Calculated properties

## LaAgZnGa2 (space group I-4m2)
DFT-r2SCAN results
wavenumber of the lowest-lying optical phonon at the Brillouin zone centre (negative if imaginary): 56.83 1/cm

## Pd3Au intermetallic (space group I4/mmm, no. 139), -2.25% biaxial strain parallel to (100), zero out-of-plane strain
EAM (force field) results
remark: without LO-TO splitting
maximum zone-center phonon frequency (no LO-TO splitting): 213 1/cm

## LaSi2 (lanthanum silicide) (space group P63mc, no. 186)
DFT-r2SCAN results
heat of formation: -0.5 eV atom⁻¹
expt.: LaSi2 (I41/amd): formation enthalpy -183 kJ/mol (298 K)

## Hf2ZrS6 (hafnium zirconium sulfide) (space group P-31m, no. 162)
HSEsol results
computed band gap: 1.7 eV

## PbSnS2 (lead tin sulfide) (space group R-3m, no. 166)
MS1 results
volume: 26 Å³ per atom

## GdVO4 (gadolinium vanadium oxide) (space group P4/nbm, no. 125)
MACE-MPA-0+D3(BJ) (machine-learned potential) results
remark: without LO-TO splitting
maximum zone-center phonon frequency (no LO-TO splitting): 784 1/cm
expt.: GdVO4 (I41/a): highest zone-centre phonon 830 cm⁻¹ (Raman)

## TaNbRu3 intermetallic (space group Cmcm, no. 63)
r²SCAN+D3(BJ)-ATM results
heat of formation: -0.2 eV atom⁻¹

## Sc2Ti2O7 (scandium titanium oxide) (space group C2/m, no. 12)
DFT-r2SCAN results
avg. distance from Ti to its 4 NNs: 1.841 Å